DFT results

At the GW (G₀W₀@PBE) level, cubic perovskite PbSnO3 (Pm-3m) shows a calculated minimum direct energy gap of 3.314 eV. Experimentally, PbSnO3 (Fd-3m) has a band gap of 2.8 eV (powder, UV-vis diffuse reflectance).
According to DFT (PBE), MgCdZnS3 (P3m1, trigonal) (-1.2% (0001) biaxial strain) has a calculated minimum direct energy gap of 1.610 eV.
At the PW91 level, PbZnTe2 (P-4m2, tetragonal) shows a calculated minimum direct energy gap of 1.317 eV.
At the GW (G₀W₀@PBE) level, nickel diarsenide (C2/c, monoclinic) ([001] axis strained uniaxially by +3%) (remark: doubtful: the step to a band edge, which was taken from another method's bands, may not hold here) shows a calculated minimum direct energy gap of 0.431 eV. In experiments on unstrained NiAs2 (β, rammelsbergite, marcasite type, Pnnm), the band gap is 0.05 eV (ceramic, thermal gap, approximate, from data at 400-500 K, resistivity vs temperature).
At the HSE06@PBE level, CdZnNb2Se7 (C2, monoclinic) shows a calculated minimum direct energy gap of 1.146 eV.
At the HSE06@PBE level, a sheet of ZrHfS2Se2 shows a calculated minimum direct energy gap of 1.712 eV.
At the PBE0 level, InAlAsBi (R3m, rhombohedral) (remark: doubtful: the run may have ended in a false, metastable or unconverged electronic or spin state) shows a calculated minimum direct energy gap of 0.395 eV.
At the HSE06@PBE level, SnHfO4 (P-42_1m, tetragonal) shows a calculated minimum direct energy gap of 4.073 eV.
At the HSE06@PBE level, LiBeAs (P4/nmm, tetragonal) shows a calculated minimum direct energy gap of 1.950 eV.
At the HSE06@PBE level, K2HgO2 (I4/mmm, tetragonal) (-1% (110) biaxial strain) shows a calculated minimum direct energy gap of 3.864 eV.
According to GW (G₀W₀@PBE), HfNiSi (F-43m, cubic) has a calculated minimum direct energy gap of 1.962 eV.
At the DFT (PBE) level, K5LiSe3 (P-62m) (at 2 GPa) shows a calculated minimum direct energy gap of 1.522 eV.
According to PBE+D3, ordered Cd0.5Zn0.5Te (Pmn2_1, orthorhombic) (-1% (001) biaxial strain) has a calculated minimum direct energy gap of 1.066 eV.
At the PBE0 level, Pb2SeTe (P3m1) shows a calculated minimum direct energy gap of 2.156 eV. Experiment gives PbSe0.5Te0.5 (alloy, Fm-3m) a band gap of 0.3 eV (300 K, optical gap).
According to DFT (PBE), germanium(II) telluride (F-43m, cubic) (remark: doubtful: the gap is so narrow that the bands may be crossed or inverted) has a calculated minimum direct energy gap of 1.063 eV.
At the DFT (PBEsol) level, spinel sodium wolframate ([111] axis strained uniaxially by -1.5%) shows a calculated minimum direct energy gap of 4.985 eV.
At the DFT (LDA) level, a sheet of GST-124 shows a calculated minimum direct energy gap of 0.778 eV.
At the GW (G₀W₀@PBE) level, barium aluminum niobate (Fm-3m, cubic) shows a calculated minimum direct energy gap of 4.433 eV.
According to DFT (r2SCAN), ordered ZnGa0.5Al1.5O4 (Cm, monoclinic) ([001] axis strained uniaxially by -3%) has a calculated minimum direct energy gap of 2.724 eV.
According to DFT (PBEsol), WMo3O12 (Pm) (+1.2% uniaxial strain along [100]) has a calculated minimum direct energy gap of 2.401 eV.
According to GW (G₀W₀@PBE), Ga2AlP2As (P3m1) (at 6 GPa) has a calculated minimum direct energy gap of 2.550 eV.
According to GW (G₀W₀@PBE), CsRbSnF6 (P3m1) has a calculated minimum direct energy gap of 9.435 eV.
At the PBEsol+U level, tetragonal calcium titanium trioxide perovskite (+1.2% (001) biaxial strain) shows a calculated minimum direct energy gap of 2.614 eV. Experiment gives unstrained CaTiO3 (orthorhombic perovskite, Pnma) a smallest direct gap of 3.5 eV (Gamma-Gamma, approximate).
At the HSE06@PBE level, HGaO2 (Pnnm, orthorhombic) shows a calculated minimum direct energy gap of 5.143 eV. As measured, HGaO2 (Pnma) has a band gap of 4.9 eV (nanostructure, UV-vis absorption).